Simulation summary

Compound	Symmetry	Functional	Result	expt.
AlB2-type B₂Zr	-	HSE06	orientation-averaged shear modulus G 253 GPa; Young's modulus of a randomly oriented polycrystal 570 GPa; polycrystalline Poisson's ratio ν 0.125; single-crystal elastic constant C11 608 GPa; single-crystal elastic constant C12 55.0 GPa; single-crystal elastic constant C13 122 GPa	shear modulus 221 GPa, Young's modulus 525 GPa (298 K, polycrystalline average from measured single-crystal constants), Poisson's ratio 0.144 (AlB2 type), C11 567.8 GPa (single crystal, 300 K), C12 56.9 GPa (single crystal, 300 K), C13 121 GPa (hexagonal)
Na7Co2O6	C2/c	PBE+U	E_f -1.43 eV per atom	-